Calculated properties

With r²SCAN+D4, we obtain for Bi3S3O2 in I4/mmm (+2.4% (001) biaxial strain) a volume of 21.2 Å³/atom. Measurements on unstrained Bi3S3O2 (I4/mmm) find a volume of 20.31 Å³/atom (diffraction).
Calculations on NaAlS2 in R-3m with CAM-B3LYP yield a calculated band gap of 6.54 eV.
With PBEsol, we obtain for Pd3In in Pm-3m (uniaxial [001] strain of -1%) (remark: without LO-TO splitting) a maximum zone-center phonon frequency (no LO-TO splitting) of 206 cm-1.
Calculations on FeCo2PdN in P4/mmm with HSE06 yield a volume of 11.5 Å³/atom.
Calculations on Mg2HgZn2Se5 in I-4m2 (at 1 GPa) with PBEsol (remark: without LO-TO splitting) yield a maximum zone-center phonon frequency (no LO-TO splitting) of 335 cm-1.
Calculations on ordered Si0.125Ge0.875 in I-42m with r2SCAN yield a density of 4.962 g/cm^3, a mean NN distance of 2.426 Å, a cell length a of 5.641 Å, a length of lattice vector c of 11.28 Å and an avg. NN distance at the Si site (4 neighbors) of 2.408 Å.
With r2SCAN, we obtain for ZnO2 in Pa-3 (+2% biaxial strain in the (001) plane) (remark: without LO-TO splitting) a maximum zone-center phonon frequency (no LO-TO splitting) of 871 cm-1.
Calculations on TiTaCr4 in F-43m with r²SCAN+rVV10 yield a volume of 13.3 Å³/atom.
Calculations on CaMo2O4 in I4_1/amd (uniaxial [100] strain of +2.4%) with LAK yield a highest spin magnetic moment among all atomic sites of 2.257 μ_B.
Calculations on TiZr2Si2 in P4/mbm with PET-MAD-S 1.6 (machine-learned potential) yield a Hill shear modulus of 88.10 GPa, an aggregate Young's modulus Y (VRH) of 212.7 GPa, a second-order elastic constant C11 of 236.7 GPa, a second-order elastic constant C12 of 60.83 GPa, a second-order elastic constant C13 of 76.21 GPa and a second-order elastic constant C33 of 192.8 GPa.
Calculations on PbSi3 in C2/m with PET-OMat-S (machine-learned potential) yield a volume of 24.8 Å³/atom.
Calculations on AlZn3 in Pm-3m (on the lattice of AlPd3) with HISS (remark: without LO-TO splitting) yield a maximum zone-center phonon frequency (no LO-TO splitting) of 262 cm-1.
Calculations on Mo3S4Se2 in Cm (on the lattice of Hf3S4Se2) with vdW-DF-cx yield a calculated band gap of 0.00 eV.
With HSE06, we obtain for MoNi6Zn in P4/mmm a volume of 11.2 Å³/atom.
Calculations on V10AgAu in C2/m with PBEsol (remark: without LO-TO splitting) yield a maximum zone-center phonon frequency (no LO-TO splitting) of 326 cm-1.
Calculations on CuAgGa2Se4 in I-4 with PET-OMAD-S (machine-learned potential) yield a B0 of 62 GPa.
Calculations on TaWSi2C4 in P3m1 with r2SCAN yield a volume of 11.9 Å³/atom.
With r2SCAN, we obtain for Ga2AlN3 in I-4m2 (-1.5% biaxial strain in the (110) plane) a cell length a of 3.157 Å, a length of lattice vector c of 13.15 Å, a density of 5.283 g/cm^3, a mean NN distance of 1.912 Å, a minimum first-shell coordination distance d_min of Al of 1.885 Å and a largest Al–ligand distance in the first coordination shell of 1.885 Å.
Calculations on Cu2CdSnSeTe3 in Cm (uniaxial [010] strain of +1.5%) with r2SCAN yield a volume of 28.9 Å³/atom.
With PBEsol, we obtain for Li3CrMo2O6 in C2/m (remark: not the ground state) a magnetic moment per atom of 0.14 μ_B/atom.
Calculations on NbMoS3Se in P3m1 with rVV10+SOC yield a density of states N(E) averaged over approximately EF ± 0.2 eV of 0.524 states/eV per atom.
With PET-MAD-S 1.6 (machine-learned potential), we obtain for CsNaPdH2 in I4mm (remark: without LO-TO splitting) a maximum zone-center phonon frequency (no LO-TO splitting) of 1728 cm-1.
With r2SCAN, we obtain for LiAlS2 in P6_3/mmc a lowest zone-centre optic mode frequency (negative when imaginary) of -154.8 cm-1, a mean electronic dielectric constant ε∞ of 4.538, a long-wavelength refractive index n∞ averaged over polarisation directions of 2.130 and a birefringence n∥ − n⊥ relative to the optic axis of -0.276.
Calculations on MoW2N3 in R32 with HSE06 yield a calculated band gap of 0.00 eV.